Calculated properties

[r2SCAN] Mg₃HgBe₄F₁₆ [P4̄]: atomic volume = 9.6 Å³/atom
[r2SCAN] ZnGeO₃ [R3̄]: computed band gap = 3.08 eV
[HSE06] Bi16Ge2Si10O47(O2) [P1]: magnetization M = 0.00 μ_B/atom
[r2SCAN] LiAgAl₂S₄ [I4̄]: density = 3.00 g/cm^3, E_compound − E_competing phases = 0 meV atom⁻¹, E_coh = 4.13 eV per atom
[r²SCAN+U] Mg₂Ni₂Ta₂O₉ [Pbcn]: formation enthalpy = -2.66 eV per atom
[RPBE against the same mixture relaxed again] InSnI₄ [P1], compare: mixture: energy above the competing-phase mixture (RPBE) = 20 meV atom⁻¹
[RPBE] LuTc2 [P63/mmc], (0001) surface: adsorption energy of atomic nitrogen at the GGA-RPBE level = -0.90 eV, adsorption energy of atomic oxygen at the GGA-RPBE level = -1.64 eV, difference in energy of adsorption (N minus O) at the GGA-RPBE level = 0.74 eV
[r²SCAN+rVV10] LiCa₂YMg₂S₆ [C2/m]: ε_static (point-charge screening) = 14.2
[HSE06] NbMo₂O₆ [P4₂/mnm]: computed minimum direct band gap = 0.88 eV
[the study of doping limits (r²SCAN+rVV10, against HSE06's band edges)] Mg₈ZnSe₉ [P3m1]: VBM-referenced Fermi energy at the hole-doping limit = 0.33 eV, n-type pinning energy below the CBM = 0.69 eV, lower of the two doping limits, each measured into the gap from its band edge = 0.33 eV
[PBEsol] C14 HfAl₂ [P6₃/mmc]: formation enthalpy = -0.45 eV per atom
[r²SCAN with the RPA's correction] TaPd₂ [I4/mmm], neutral vacancy on the Pd sublattice: RPA-corrected palladium vacancy formation energy = 2.67 eV
[r²SCAN+rVV10] Tl4TiS4 [P-43m]: computed band gap = 1.65 eV
[an estimate of Ce³⁺'s light (PBEsol ΔSCF and a learned potential's force constants, scaled to measurement)] Rb₃GdMgHfO₆ [P6̄c2]: estimated Ce³⁺ 5d→4f emission energy = 2.02 eV
[r²SCAN+rVV10] Pb2MgTeO6 [R-3], (01-15) surface: surface energy γ = 1.20 J m-2
[r²SCAN+rVV10] GaAlTe2 [Cmc21]: atomic volume = 31.2 Å³/atom